{"formula": "SnGeP4Te8", "sg": "C2/m", "xc": "r²SCAN+rVV10", "remark": "doubtful: the gap is so narrow that the bands may be crossed or inverted", "computed VBM–CBM gap [eV]": 0.10}
{"formula": "C16H4I4N4", "sg": "#2", "xc": "r²SCAN+D3(BJ)-ATM", "remark": "doubtful", "electron effective mass m* [m_0]": 4.32}
{"formula": "AlB2-type MnB2", "xc": "TPSS", "remark": "not the ground state", "N(E) within ~0.2 eV of EF [states/eV per atom]": 0.293, "Fermi-surface average of vF [10⁵ m/s]": 5.067, "spin polarisation in the vicinity of the Fermi level [%]": 0.88, "maximum atom-resolved spin moment [μB]": 1.747, "expt.": "ordered moment = 2.6 μB (for Mn, 77 K)"}
{"formula": "Pb3S2Te", "sg": "#186", "xc": "SevenNet-0 (machine-learned potential)", "E_f [eV/atom]": -0.42}
{"formula": "Zn2LuSbO6", "sg": "#12", "xc": "PBE0", "absorption edge at α = 10 μm⁻¹ [eV]": 5.678, "R(589 nm) [%]": 9.727, "refractive index n (λ = 589 nm)": 1.907, "absorption index k at 589 nm": 0.000, "refractive index n (λ = 193 nm)": 2.209, "absorption index k at 193 nm": 0.233}
{"formula": "La2Rh4FeP3", "sg": "#115", "xc": "hybrid DFT (HSE06)", "E_f [eV/atom]": -1.19}
{"formula": "Al6Ge5", "sg": "#167", "xc": "DFT (PBEsol)", "computed VBM–CBM gap [eV]": 0.38}
{"formula": "KScS2", "sg": "#194", "xc": "MACE-MPA-0 (machine-learned potential)", "modulus of rigidity (Hill average) [GPa]": 28.73, "Hill-averaged Young's modulus [GPa]": 71.82, "stiffness matrix element C11 [GPa]": 91.13, "stiffness matrix element C12 [GPa]": 31.78, "stiffness matrix element C13 [GPa]": 23.74, "stiffness matrix element C33 [GPa]": 89.91}
{"formula": "Ni5PtAl2", "sg": "#139", "xc": "hybrid DFT (HSE06)", "cell volume per atom [Å3/atom]": 11.9}
{"formula": "ZnS", "sg": "#221", "xc": "hybrid DFT (HSE06)", "cell volume per atom [Å3/atom]": 16.0, "expt.": "ZnS (16-layer polytype, P63mc): volume = 19.78 Å³/atom (diffraction)"}
{"formula": "NiCl3", "sg": "R-3", "xc": "HSEsol", "magnetic moment [μB per atom]": 0.25}
{"formula": "Al3BAs4", "sg": "#8", "case": "same cell size and shape as Ga3BAs4", "xc": "SevenNet-l3i5+D3(BJ) (machine-learned potential)", "K0 [GPa]": 70}
{"formula": "NaOsOBr4", "sg": "#12", "xc": "r²SCAN+D3(BJ)", "ρ [g/cm3]": 5.491, "average nearest-neighbor distance ⟨dNN⟩ [Å]": 2.396, "a-axis lattice constant [Å]": 13.02, "b [Å]": 3.681, "unit-cell edge length c [Å]": 7.261, "interaxial angle β in the conventional cell [deg]": 107.4}
{"formula": "CuHf", "sg": "#221", "xc": "PET-OMat-S (machine-learned potential)", "K0 [GPa]": 124}
{"formula": "Eu3Zn6Al3SiGe2", "sg": "C2", "xc": "DFT (PBEsol)", "N(E) within ~0.4 eV of EF [states/eV per atom]": 1.374, "spin polarisation in the vicinity of the Fermi level [%]": 82.54, "maximum atom-resolved spin moment [μB]": 6.514}
{"formula": "IrNi6Cu", "sg": "#123", "xc": "PBEsol+DMFT", "computed VBM–CBM gap [eV]": 0.00}
{"formula": "Sr2Ni4GeP3", "sg": "Amm2", "xc": "PBEsol+DMFT", "largest local d moment surviving at long times in the paramagnet [μB]": 0.051, "largest instantaneous d-electron local moment [μB]": 0.983, "quasiparticle mass enhancement": 1.188}
{"formula": "LuCuO2", "sg": "P63/mmc", "xc": "HSEsol", "computed VBM–CBM gap [eV]": 3.91}
{"formula": "fluorite-type LaH2", "sg": "Fm-3m", "xc": "rSCAN", "N(E) within ~0.2 eV of EF [states/eV per atom]": 0.304, "Fermi-surface average of vF [10⁵ m/s]": 5.334}
{"formula": "trirutile ZnTa2O6", "xc": "DFT (PBEsol)", "K0 [GPa]": 201}
{"formula": "Ga2SbAs", "sg": "#1", "case": "58% unlike-species pairs, Cm ordering", "xc": "PET-OMat-S (machine-learned potential)", "cell volume per atom [Å3/atom]": 26.9}
{"formula": "MnTe2", "sg": "#166", "xc": "r²SCAN+rVV10", "magnetic moment [μB per atom]": 1.05}
{"formula": "TaMoAuAl5", "sg": "#25", "xc": "DFT (PBEsol)", "remark": "without LO-TO splitting", "highest-frequency Γ mode without LO–TO splitting [cm⁻¹]": 375}
{"formula": "MnGeBr4", "sg": "#12", "xc": "rVV10", "lowest optical-branch frequency at the BZ center (negative for an imaginary mode) [cm⁻¹]": 57.75}